Computed values

orthorhombic Sn3Fe2Mn (Cmmm) / r2SCAN meta-GGA / formation energy: 0.02 eV per atom
tetragonal Hf2Y2O5Se2 (I4/mmm) / r2SCAN+rVV10 / formation energy: -3.35 eV per atom
tetragonal Zn4CdS5 (I-4) / r2SCAN meta-GGA / formation energy: -0.94 eV per atom
rhombohedral AlZnSbTe (R3m) / r2SCAN meta-GGA / formation energy: -0.28 eV per atom
tetragonal Be3Co (I4/mmm) / r2SCAN+rVV10 / formation energy: -0.22 eV per atom
B2 GaRu (Pm-3m) / r2SCAN meta-GGA / formation energy: -0.33 eV per atom [observed: formation enthalpy -70.8 kJ/mol (powder, high-temperature direct synthesis calorimetry)]
tetragonal Al6NbZr (P4/mmm) / r2SCAN meta-GGA / formation energy: -0.48 eV per atom
Sc3Ni2Si3 (Cmcm) / r2SCAN meta-GGA / formation energy: -0.90 eV per atom
orthorhombic zirconium digermanide (ZrGe2) (Cmcm) / r2SCAN meta-GGA / formation energy: -0.63 eV per atom
Ba2HfO4 (I4/mmm) / r2SCAN meta-GGA / formation energy: -3.42 eV per atom
triclinic GaFe4Mn (P-1) / r2SCAN meta-GGA / formation energy: -0.05 eV per atom
orthorhombic AlCuNi (Cmcm) / r2SCAN meta-GGA / formation energy: -0.41 eV per atom
lithiowodginite (Ta3LiO8) / r2SCAN meta-GGA / formation energy: -3.05 eV per atom
alpha-Ga4GeO8 / r2SCAN meta-GGA / formation energy: -2.02 eV per atom
monoclinic AlGa3N4 (Pm) / r2SCAN+rVV10 / formation energy: -0.95 eV per atom
rhombohedral Ba3Sb2O8 (R-3m) / r2SCAN meta-GGA / formation energy: -2.33 eV per atom
hexagonal GaZn2O2N (P6_3mc) / r2SCAN+rVV10 / formation energy: -1.35 eV per atom
Zr5GaSn3 (P63/mcm) / r2SCAN meta-GGA / formation energy: -0.72 eV per atom
cubic Mo5Nb3 (Im-3m) / r2SCAN meta-GGA / formation energy: -0.11 eV per atom
ZnC4H2O4·2H2O (P21/c) / r2SCAN+rVV10 / formation energy: -0.92 eV per atom
monoclinic Al6La4O15 (C2/c) / r2SCAN meta-GGA / formation energy: -3.44 eV per atom
monoclinic NiTeO4 (P2_1/c) / r2SCANh / formation energy: -1.22 eV per atom
SrNi2As2 (I4/mmm) / r2SCAN+rVV10 / formation energy: -0.74 eV per atom
triclinic TiHf3O8 (P-1) / r2SCAN meta-GGA / formation energy: -3.65 eV per atom
rhombohedral Fe6ZrGe4 (R-3m) / r2SCAN meta-GGA / formation energy: -0.22 eV per atom
tetragonal Rh2YSi2 (I4/mmm) / r2SCAN meta-GGA / formation energy: -1.19 eV per atom
cubic Zr3Ba8Sb4O24 (Pm-3m) / r2SCAN meta-GGA / formation energy: -2.85 eV per atom
chalcopyrite SnMgAs2 / r2SCAN meta-GGA / formation energy: -0.41 eV per atom
rock-salt ZnO (Fm-3m) / r2SCAN+rVV10 / formation energy: -1.59 eV per atom [observed: ZnO (zincite, P63mc): formation enthalpy -348.28 kJ/mol (298 K)]
Ti8C5 (R-3m) / r2SCAN meta-GGA / formation energy: -0.85 eV per atom
SrMg5Si2 (Immm) / r2SCAN meta-GGA / formation energy: -0.22 eV per atom
orthorhombic La3AsO6 (Cmc2_1) / r2SCAN meta-GGA / formation energy: -3.13 eV per atom